According to r2SCAN+D3(BJ), an oxygen substitutional on selenium in tetradymite-type Bi2Te2Se (R-3m) (on 1 of 7 sublattice sites) has a lattice constant a of 4.291 Å, a lattice constant c of 30.69 Å, a mean distance from the doped site to its 6 nearest neighbours of 3.021 Å and a change in volume per atom of -1.182 %.

At the r²SCAN level, Na substituting for Si in zinc-blende SiGe (F-43m) (1 in 27) shows a lattice constant a of 5.562 Å, a mean distance from the doped site to its 4 nearest neighbours of 2.770 Å and a change in volume per atom of 0.898 %.

At the HSE06 level, K5AuI4 (potassium gold iodide) (I4/mmm) shows a lattice constant a of 5.020 Å, a lattice constant c of 35.46 Å, a density of 3.346 g/cm³, a mean distance to the nearest neighbour of 3.515 Å and a shortest distance between two atoms of 3.470 Å.

At the r²SCAN level, intermetallic Ba2Au3Zn4Sn (C222) shows a lattice constant a of 6.537 Å, a lattice constant b of 6.558 Å and a lattice constant c of 10.84 Å.

At the r²SCAN level, CdZn3S3Te (P3m1) shows a lattice constant a of 3.979 Å and a lattice constant c of 26.75 Å.

According to r2SCAN+rVV10, NbWMo2Se8 (Cm) has a lattice constant a of 26.57 Å, a lattice constant b of 3.348 Å and a lattice constant c of 5.797 Å.

At the r²SCAN level, Sc2ZrS3 (scandium zirconium sulfide) (P63/mmc) shows a lattice constant a of 3.601 Å and a lattice constant c of 18.96 Å.

At the r²SCAN level, a chlorine substitutional on oxygen (4-fold site) in KCrS2O8 (P-3) (on 1 of 24 sublattice sites) shows a lattice constant a of 4.815 Å, a lattice constant c of 8.491 Å, a mean distance from the doped site to its nearest neighbour of 2.527 Å and a change in volume per atom of 7.861 %.

According to PBEsol, C54 TiGe2 (Fddd) has a lattice constant a of 5.002 Å, a lattice constant b of 8.525 Å, a lattice constant c of 8.727 Å, a density of 6.894 g/cm³, a mean distance to the nearest neighbour of 2.607 Å and a shortest distance between two atoms of 2.607 Å. In experiments on it, a = 8.618, b = 5.037, c = 8.796 Å (powder XRD, on the paper's own axes) and the density is 6.69 g/cm³ (TiSi2 type, X-ray).

According to r²SCAN, O substituting for N (site 3 of 3) in PbN3Br (Pnma) (1 in 24) has a lattice constant a of 7.909 Å, a lattice constant b of 4.355 Å, a lattice constant c of 11.18 Å, a mean distance from the doped site to its nearest neighbour of 1.183 Å and a change in volume per atom of 0.946 %.

According to PBEsol, Heusler FeCo2Si has a lattice constant a of 5.545 Å, a density of 7.862 g/cm³, a mean distance to the nearest neighbour of 2.401 Å and a mean distance from Si to its 8 nearest neighbours of 2.401 Å. When FeCo2Si (Fm-3m) is measured, a = 5.64 Å (Heusler).

At the r²SCAN level, In4Ga2As5Sb (P2) shows a lattice constant a of 6.027 Å, a lattice constant b of 6.027 Å and a lattice constant c of 9.581 Å.

According to r²SCAN, Na16Ba6N (Im-3m) has a lattice constant a of 12.43 Å. Measurements on it find a = 12.527 Å (293 K).

According to r²SCAN, Zn3S2Se (P21) has a lattice constant a of 3.870 Å, a lattice constant b of 6.353 Å and a lattice constant c of 10.24 Å.

At the r²SCAN level, an oxygen substitutional on fluorine in CuRhF6 (copper rhodium fluoride) (P-31c) (2.78% O-doped) shows a lattice constant a of 4.796 Å, a lattice constant c of 9.012 Å, a mean distance from the doped site to its 2 nearest neighbours of 1.879 Å and a change in volume per atom of 0.154 %.

According to PBEsol, a (100) film of HgZnS2 (mercury zinc sulfide) (thickness t ≈ 10 Å (ordered-cell indices)) has a lattice constant a of 5.618 Å, a lattice constant b of 7.958 Å, a mean distance to the nearest neighbour of 2.337 Å and a height between the outermost atoms of 8.462 Å.

According to r²SCAN, BaCuAs (I41md) has a lattice constant a of 4.465 Å, a lattice constant c of 14.99 Å, a density of 6.133 g/cm³, a mean distance to the nearest neighbour of 2.780 Å and a shortest distance between two atoms of 2.507 Å.

At the r²SCAN level, Nb substituting for Mg in antifluorite Mg2Ge (Fm-3m) (1 in 32) shows a lattice constant a of 6.361 Å, a mean distance from the doped site to its 4 nearest neighbours of 2.702 Å and a change in volume per atom of -0.300 %.

At the r²SCAN level, a cobalt substitutional on copper (next to 5 Al, 2 Cu and 3 Pt) in intermetallic Pt2Cu3Al4 (P2/m) (on 1 of 12 sublattice sites) shows a lattice constant a of 5.057 Å, a lattice constant b of 4.058 Å, a lattice constant c of 6.813 Å, a mean distance from the doped site to its 10 nearest neighbours of 2.573 Å and a change in volume per atom of -0.573 %.

According to r²SCAN, Au substituting for Pb in PbZrO3 (Imma) (1 in 8) has a lattice constant a of 5.849 Å, a lattice constant b of 8.183 Å, a lattice constant c of 5.870 Å, a mean distance from the doped site to its 5 nearest neighbours of 2.679 Å and a change in volume per atom of -0.736 %.

At the r²SCAN level, a tin substitutional on zirconium (site 2 of 4) in Zr4NbC2N3 (R3m) (25% Sn-doped) shows a lattice constant a of 3.287 Å, a lattice constant c of 44.63 Å, a mean distance from the doped site to its 6 nearest neighbours of 2.812 Å and a change in volume per atom of 14.22 %.

At the r²SCAN level, intermetallic CaPd12Sn3 (P4/mmm) shows a lattice constant a of 4.033 Å and a lattice constant c of 16.03 Å.

According to HSE06, CaAg2GeS2Se2 (C2) has a lattice constant a of 10.27 Å, a lattice constant b of 7.270 Å, a lattice constant c of 6.902 Å, a density of 4.724 g/cm³, a mean distance to the nearest neighbour of 2.408 Å and a mean distance from Ag to its 2 nearest neighbours of 2.518 Å.

At the r²SCAN level, LiSn2BiSe4 (lithium tin bismuth selenide) (P2/m) shows a lattice constant a of 7.207 Å, a lattice constant b of 4.205 Å and a lattice constant c of 7.218 Å.

According to HSE06, Mg2Cd3S4Se (Imm2) has a lattice constant a of 4.142 Å, a lattice constant b of 4.148 Å and a lattice constant c of 29.12 Å.

At the r²SCAN level, Y3RhGe3 (yttrium rhodium germanide) (P-1) shows a lattice constant a of 4.263 Å, a lattice constant b of 5.780 Å and a lattice constant c of 13.15 Å.

At the r2SCAN+D3(BJ) level, an iodine substitutional on sulfur (site 1 of 2) in TaS2H (R3m) (on 1 of 14 sublattice sites) shows a lattice constant a of 3.334 Å, a lattice constant c of 19.52 Å, a mean distance from the doped site to its 6 nearest neighbours of 2.852 Å and a change in volume per atom of 4.326 %.

At the r2SCAN+D3(BJ) level, Sb substituting for S (site 5 of 5) in W2Mo2S5Se3 (Cm) (10% Sb) shows a lattice constant a of 26.21 Å, a lattice constant b of 3.232 Å, a lattice constant c of 5.594 Å, a mean distance from the doped site to its 3 nearest neighbours of 2.759 Å and a change in volume per atom of 2.299 %.

At the r²SCAN level, intermetallic Hf3CoGa3 (C2/m) shows a lattice constant a of 9.882 Å, a lattice constant b of 3.917 Å, a lattice constant c of 13.12 Å, a density of 11.12 g/cm³, a mean distance to the nearest neighbour of 2.548 Å and a β of the conventional cell of 109.1 °.

According to PBEsol, a manganese substitutional on palladium in intermetallic NbPd2 (Immm) (10% Mn-doped) has a lattice constant a of 2.777 Å, a lattice constant b of 3.929 Å, a lattice constant c of 8.357 Å, a mean distance from the doped site to its 12 nearest neighbours of 2.764 Å and a change in volume per atom of -0.403 %.

According to rVV10, orthorhombic SiS2 has a lattice constant a of 5.486 Å, a lattice constant b of 9.525 Å and a lattice constant c of 5.593 Å. Experimentally, SiS2 (Ibam) has a = 5.564 Å (structure determination, on the paper's own axes).

According to r²SCAN, Y4In2O (I4/mmm) has a lattice constant a of 4.631 Å and a lattice constant c of 16.45 Å.